Computed values

WReSe4 in #8, nanosheet, 2 layers by PBE+rVV10L → work function 4.15 eV
sodium selenate (Na2SeO4) in #70 by MACE-MPA-0 (machine-learned potential) → volume 14.7 Å^3/atom; vs measured: volume 13.94 Å³/atom (diffraction)
KNaTiF6 in #216 by GGA-PBE → calculated widest gap in the density of states around E_F 4.829 eV, calculated HOMO-LUMO gap 4.829 eV
Fe2CoPd in #123, (1 1 0) facet, 7.8 Å film by GGA-PBE → surface energy per unit area 1.97 J/m²